Calculated properties

Formula & Space group & System & expt. & Method & Mean atomic volume [Å³ per atom] \\
\hline
Ni2AuSn & Fm-3m & - & - & AM05 & 14.2 \\
Ge4SiC3 & P3m1 & - & - & HISS+SOC & 14.6 \\
BaPtAl6 & P4/mmm & - & - & rSCAN & 20.7 \\
Mg3ZnO4 & P3m1 & - & - & PBEsol+D3(BJ) & 11.7 \\
AgNCO & P2_1/m & +2% equibiaxial strain in (001) & unstrained AgNCO (P21/m): volume 14.89 Å³/atom (diffraction) & rVV10 & 15.4 \\
CaGeP2 & I-42d & - & - & MS0 & 23.4 \\
TiIr2Ga & P4/mmm & - & - & DFT-r2SCAN & 14.4 \\
Cs2SrCdCl6 & Fm-3m & - & - & r2SCAN+D3(BJ) & 31.9 \\
SnGe5 & P3m1 & under 3 GPa & - & DFT (LDA) & 22.7 \\
SrMgCu2Ga2 & P-3m1 & - & - & DFT-HSE06 & 20.0 \\
GaAlIn2As4 & P2/m & - & - & DFT-HSE06 & 21.8 \\
PtN2O2 & R-3m & - & - & rev-vdW-DF2 & 13.8 \\